Computed values

Compound & Symmetry & System & Method & Remark & Result & expt. \\
\hline
Ba$_{3}$In$_{4}$O$_{9}$ & R32, rhombohedral & - & EV93 & - & electron effective mass 0.28 m_0 & - \\
In$_{3}$GaAs$_{2}$Sb$_{2}$ & Amm2, orthorhombic & - & WC & - & theoretical band gap E$_{g}$ 0.00 eV & - \\
baddeleyite-type TiO$_{2}$ & P2$_{1}$/c, monoclinic & +3% [010] uniaxial strain & GLLB-SC & - & electron effective mass 1.87 m_0 & unstrained TiO2 (anatase, I41/amd): electron mass 1 m_e (approximate) \\
Ge$_{3}$Cl$_{8}$ & F$\bar{4}$3c, cubic & at 2 gigapascals & rVV10 & - & atomic volume 26.0 Å^3/atom & - \\
RbGaBiH & P3m1, trigonal & - & SG4 & - & C$_{44}$ 12.27 GPa; Poisson's ratio (Voigt–Reuss–Hill average) 0.258; speed of sound (longitudinal, polycrystalline) 2.683 km s⁻¹; transverse wave speed c$_{T}$ in a polycrystalline solid 1.532 km s⁻¹; Debye temperature from elastic constants 168.7 K & - \\
Ba2Pd3Bi3 & Immm & - & HSE12s & - & theoretical band gap E$_{g}$ 0.00 eV & - \\
Sr2GeF8 & C2/m & - & PET-MAD-S 1.6 (machine-learned potential) & without LO-TO splitting & top zone-centre optical mode 668 cm^-1 & - \\
MgCo$_{2}$Ge & P4/mmm, tetragonal & - & mBEEF & - & atomic volume 11.9 Å^3/atom & - \\
Cr$_{2}$S$_{3}$ & R$\bar{3}$c, rhombohedral & - & DFT-r2SCAN & - & magnetic moment per atom 0.00 μB/atom & - \\
Ba$_{3}$Bi$_{2}$Se$_{7}$ & I4/mmm, tetragonal & - & MACE-MPA-0 (machine-learned potential) & - & ΔE$_{f}$ -1.04 eV per atom & - \\
InSiS$_{3}$ & P$\bar{3}$1m, trigonal & +3% [1$\bar{1}$00] uniaxial strain & DD-r2SCANH & - & theoretical minimum direct band gap 3.172 eV & - \\
FePd$_{3}$ & Pmmn, orthorhombic & up-up-down-down magnetic structure & SOGGA & - & maximum local spin moment 3.207 μB; energy referenced to the calculation started from parallel spins 97.44 meV per Fe atom & FePd3 (Pm-3m): ordered moment 3 μB (for Fe, neutron diffraction) \\
CaNi$_{2}$Pd$_{2}$In$_{6}$ & Amm2, orthorhombic & - & DFT-PBEsol & - & electronic DOS in a window of about ±0.4 eV centered on the Fermi energy 0.418 states/eV per atom & - \\
Pb3ZnSSe3 & Amm2 & - & M11 & - & theoretical minimum direct band gap 5.332 eV & - \\
AgNa$_{2}$AsS$_{4}$ & Pmn2$_{1}$, orthorhombic & - & DFT-HSE06 & - & theoretical band gap E$_{g}$ 2.71 eV & - \\
BaMn2NP & Cmcm & at 2.5 GPa & DFT-PBEsol & not the ground state & atomic volume 14.2 Å^3/atom & - \\
MgSnH$_{6}$ & R$\bar{3}$, rhombohedral & - & DFT-HSE06 & - & crystallographic density D$_{x}$ 2.833 g cm⁻³; ⟨d$_{NN}$⟩ 1.854 angstrom; unit-cell parameter a 4.821 angstrom; lattice parameter c 13.03 angstrom; mean distance between the hydrogen site and the 2 closest atoms 1.887 angstrom & - \\
CaAgSb & Pnma, orthorhombic & - & DFT-r2SCAN & - & atomic volume 25.0 Å^3/atom & volume 24.75 Å³/atom (diffraction) \\
CdZnO2 & I41/amd & at 5 GPa & DFT-PBEsol & - & electronic DOS in a window of about ±0.2 eV centered on the Fermi energy 0.098 states/eV per atom & - \\
KLiMnO2 & C2/m & no spin & LDA+U & doubtful: it includes the strain energy of another functional's geometry & energy referenced to the solution from a ferromagnetic initial guess 3586 meV per Mn atom & - \\
C$_{4}$H$_{5}$N$_{3}$Se$_{5}$ & P$\bar{1}$, triclinic & - & rVV10 & - & minimum optical phonon frequency ω$_{min}$ at the Γ point (imaginary modes negative) 28.31 cm^-1 & - \\
TaMo$_{4}$Ni & P3m1, trigonal & - & DFT-PBEsol & - & ΔE$_{f}$ 0.35 eV per atom & - \\
Li$_{4}$CdN$_{2}$ & C2/m, monoclinic & (0001) in-plane biaxial strain of +1.2% & r2SCAN+D4 & - & hole conductivity effective mass (directional harmonic mean) 1.199 m_0; median optical transition energy 4.052 eV; elastic strain energy 1.447 meV/atom; average of the two in-plane principal stresses (tension taken as positive) 1.775 GPa & - \\
C$_{6}$H$_{8}$Al$_{2}$O$_{4}$ & P$\bar{1}$, triclinic & +2% [001] uniaxial strain & HSE06+D3(BJ) & - & electron effective mass 0.77 m_0 & - \\
CsTcF$_{6}$ & R$\bar{3}$m, rhombohedral & (0001) in-plane biaxial strain of -1.5% & DFT-r2SCAN & doubtful: the average over energy may be far from the value at the Fermi level itself, and can even change the other way & electronic DOS in a window of about ±0.2 eV centered on the Fermi energy 1.905 states/eV per atom & - \\
Mg4Mo3WN8 & Imm2 & - & DFT-r2SCAN & - & electron effective mass 0.61 m_0 & - \\
MgSc2N & P63/mmc & +3% biaxial strain in the (0001) plane, other dimensions held & vdW-DF & - & electronic DOS in a window of about ±0.2 eV centered on the Fermi energy 1.054 states/eV per atom & - \\
Sr2CaPBi & P4/mmm & at 1.5 GPa & DFT-HSE06 & - & relative volume change -3.883 % & - \\
CaAlCl6 & Fm-3m & - & DFT-PBEsol & - & ΔE$_{f}$ -1.53 eV per atom & - \\
TaTi$_{4}$W$_{5}$ & P4/mmm, tetragonal & - & PET-MAD-S 1.6 (machine-learned potential) & without LO-TO splitting & top zone-centre optical mode 277 cm^-1 & - \\
MnPd & P4/mmm, tetragonal & (001) in-plane biaxial strain of +2% & DFT-r2SCAN & not the ground state; doubtful: it relaxed to a cell whose proportions differ from the given one's by over 8% & magnetic moment per atom 2.28 μB/atom & - \\
TiFeO$_{3}$ & Pm$\bar{3}$m, cubic & - & DFT-PBEsol & doubtful & atomic volume 9.5 Å^3/atom & TiFeO3 (R-3): volume 10.53 Å³/atom (diffraction) \\